First-principles data

In6S7 (P21/m) by optB88-vdW → cell length a 9.220 angstrom, b 3.939 angstrom, c-axis lattice parameter 17.364 angstrom, β 101.89 ° [experiment: a = 9.09, b = 3.887 Å (crystal structure determination, on the paper's own axes)]